Computed values

With PBEsol, we obtain for Ag3Cd2BiO6 in C2/m, no. 12 a mean atomic volume of 15.5 Å³ per atom.
With LDA, we obtain for Ti3Cu2Al in P4/mmm, no. 123 a mean atomic volume of 13.9 Å³ per atom.
Calculations on Lu3MoO6 in R-3, no. 148 with PET-OMat-S (machine-learned potential) yield a mean atomic volume of 13.6 Å³ per atom.
Calculations on SnGe4C in Imm2, no. 44 (at 3 gigapascals) with HSE06 yield a mean atomic volume of 19.8 Å³ per atom.
Calculations on Zr4Al3 in P6/mmm, no. 191 with HSE06 yield a mean atomic volume of 19.6 Å³ per atom.
Calculations on MgLaAg2Zn2 in P-3m1, no. 164 with r²SCAN yield a mean atomic volume of 20.9 Å³ per atom.
Calculations on BeZnTe2 in Cm, no. 8 with r²SCAN yield a mean atomic volume of 25.5 Å³ per atom.
Calculations on RbTlCuAuI4 in C2, no. 5 (uniaxially strained by -0.5% along [100]) with rev-vdW-DF2 yield a mean atomic volume of 38.7 Å³ per atom.
Calculations on ilmenite-type ZnTiO3 in R-3, no. 148 with PBEsol yield a mean atomic volume of 10.2 Å³ per atom.
Calculations on WC-type NbN in P-6m2 (at 2.5 GPa) with TM yield a mean atomic volume of 10.7 Å³ per atom. Experiment gives NbN (P-6m2) at ambient pressure a volume of 10.44 Å³/atom (diffraction).
With r2SCAN+rVV10, we obtain for RbSrSbCl6 in P312, no. 149 a mean atomic volume of 34.0 Å³ per atom.
Calculations on KSeO4 in P-1 with r²SCAN yield a mean atomic volume of 17.1 Å³ per atom.
With vdW-DF-cx, we obtain for K3H2F in P-3m1, no. 164 a mean atomic volume of 21.3 Å³ per atom.
Calculations on In2AsSb in P3m1, no. 156 with HSE06 yield a mean atomic volume of 31.8 Å³ per atom.
Calculations on Au2ZrAl in P4/mmm with PBEsol yield a mean atomic volume of 17.3 Å³ per atom.
Calculations on Co3InN in Pm-3m, no. 221 with HSE06 yield a mean atomic volume of 11.1 Å³ per atom.
Calculations on ScTiSi in P4/nmm, no. 129 with PBEsol yield a mean atomic volume of 17.6 Å³ per atom.
With HSE06, we obtain for Ti3Ag in Pm-3n, no. 223 a mean atomic volume of 16.7 Å³ per atom. Experimentally, Ti3Ag (P4/mmm) has a volume of 17.31 Å³/atom (diffraction).
Calculations on CsLiSO4 in F-43m, no. 216 with vdW-DF2 yield a mean atomic volume of 17.7 Å³ per atom. Measurements on CsLiSO4 (Pnma) find a volume of 16.25 Å³/atom (diffraction).
With HSE03, we obtain for L12 TiAl3 a mean atomic volume of 15.5 Å³ per atom.
Calculations on InCu3O2 in P2, no. 3 with PBEsol yield a mean atomic volume of 15.0 Å³ per atom.
Calculations on Hg2Zn3S2Te3 in Imm2, no. 44 with r²SCAN yield a mean atomic volume of 27.2 Å³ per atom.
With PBEsol, we obtain for Sc3HfSn2C2 in P3m1, no. 156 a mean atomic volume of 17.5 Å³ per atom.
Calculations on Be2SnZn2S5 in Imm2, no. 44 with HSE06 yield a mean atomic volume of 19.2 Å³ per atom.